Calculated properties

[r2SCAN+rVV10] manganese(II) nitrate in #205: energy of formation = -0.73 eV per atom [lab value: Mn(NO3)2 (orthorhombic): formation enthalpy = -576.3 kJ/mol, or -0.6637 eV/atom]
[a fit to the RPA's screening (on r2SCAN's bands)] α-gallium(III) oxide in #167: inverse range of the screening = 1.51 Å⁻¹
[DFT-PBEsol] CoZrSi in #189, (20-21)-oriented surface, spin polarisation off: work function = 4.14 eV
[r2SCAN+rVV10] CdIn2SnP4 in I-4: binding energy of a hydrogen-like donor = 6.0 meV, orbital radius of a hydrogen-like donor = 92.7 Å, static permittivity that screens a point charge = 13.0
[DFT-r2SCAN] Ga2MgTe4 in #146: net moment = 0.00 μB per atom
[the study of a defect in DD-RSH-CAM (with r2SCAN+rVV10's lattice and size correction)] Mg5In4Ga2O8(PO4)4 in C2/m, interstitial H: interstitial hydrogen's donor level below the conduction-band bottom, by DD-RSH-CAM = 0.76 eV, defect's acceptor level by DD-RSH-CAM, above the valence-band top = 6.03 eV, defect's deepest level by DD-RSH-CAM, from the nearer band edge = 0.76 eV, formation energy of interstitial H⁺ at the valence-band top, from H2 gas, by DD-RSH-CAM = -4.32 eV
[DFT-r2SCAN] Al2Co2Ge in #164: energy of formation = -0.31 eV per atom
[DFT-r2SCAN] NiIrGa3 in P3m1: density = 10.32 g/cm³, energy above competing phases = 42 meV/atom, cohesive energy = 4.49 eV/atom, states at Fermi level = 0.37 per eV per atom
[r2SCAN+D4] TiGaTe3Cl in #164: net moment = 0.00 μB per atom
[RPBE] LaNi2Zn3 in P6/mmm: adsorption energy of NH2 by RPBE = -0.64 eV, adsorption energy of H less that of NH2 by RPBE = 0.15 eV
[r2SCAN+U] copper tungstate in #65: volume = 11.5 Å³ per atom [lab value: CuWO4 (P-1): volume = 11.10 Å³/atom (diffraction)]
[DFT-r2SCAN] WBa4O7 in #14, (21-1)-oriented surface: ionization potential = 3.02 eV